Computed values

PBE0 gives AlSb a computed VBM–CBM gap of 2.6 eV. In the lab, it shows a band gap of 1.62 eV (300 K).
GGA-PBE gives a neutral P vacancy in Ga₃P₂As (I4̄m2) (30-atom cell) (remark: doubtful: the moment doesn't fit the electron count, so bands are partly filled on this k-mesh) a net spin magnetization integrated over the cell of 0.699 μB and a largest single-site spin moment (m_max) of 0.041 μB.
PET-OMat-S (machine-learned potential) predicts that HfMoSi (Pnma) has a volume per atom of 17 Å³/atom.
GGA-PBEsol gives the Sn(111) surface (Fm3̄m) (10.9 Å film) a mean density of states in a window of roughly ±0.2 eV centred on E_F of 0.550 states/eV per atom.
GGA-PBEsol predicts that ordered PtGe₀.₂₅Si₀.₇₅ (Pmn2₁) has a cell length a of 7.265 angstrom, a unit-cell edge length b of 5.955 angstrom and a unit cell dimension c of 5.630 angstrom.
GGA-PBE predicts that the (11-20) surface of GaAlN2 (R3m) (6.3 Å film) has a CBM depth below vacuum of 3.8 eV.
GGA-PBE gives O-site P (3-fold site) in InGaO₃ (P6₃/mmc) (1 in 18) a ΔE_sub of 5.5 eV.
GFN1-xTB (tight binding) predicts that a neutral Pd vacancy in Pd (Fm-3m) (27-atom cell, from the pure elements) has a formation enthalpy of 0.9 eV. In the lab, Pd (Fm-3m) shows a vacancy formation energy of 1.85 eV (by positron annihilation).
GGA-PBEsol gives the (11-20) surface of CsRbSnF6 (P3m1) (12.4 Å film) a computed VBM–CBM gap of 5.0 eV.
revTPSS gives Sn₂GeSeTe₂ (P3m1) (remark: doubtful: the gap is so narrow that the bands may be inverted) a directionally averaged hole effective mass (harmonic mean) of 0.149 m₀.
DFT-LDA gives the ordered ZrSi₀.₅Ge₀.₅(100) surface (Pmn2₁) (11.5 Å film) an electron work function of 3.8 eV.
GGA-PBEsol gives the cotunnite-type PbF₂(010) surface (5.8 Å film) a CBM depth below vacuum of 1.8 eV.
GGA-PBEsol predicts that a slab cut parallel to the (010) plane of FeNiB₂ (about 9 Å thick (on the ordered crystal's own axes)) has a mean density of states in a window of roughly ±0.2 eV centred on E_F of 0.452 states/eV per atom.
PBE+D3(BJ) predicts that the Ga₂AlAs₃(112̄0) surface (P3m1) (8.0 Å film) (remark: doubtful: it includes the strain energy of another functional's geometry) has a surface energy of 0.9 J m⁻².
PET-OMAD-S+D3(BJ) (machine-learned potential) gives ordered InP₀.₈Sb₀.₂ (R3m) a single-crystal elastic constant C44 of 12.18 GPa.
GGA-PBEsol gives the (010) surface of Ti2SO (Imm2) (12.2 Å film) an average nearest-neighbor distance ⟨d_NN⟩ of 2.099 angstrom, a slab thickness d between the centres of the outermost atoms of 10.63 angstrom and a shortest nearest-neighbor distance of 1.972 angstrom.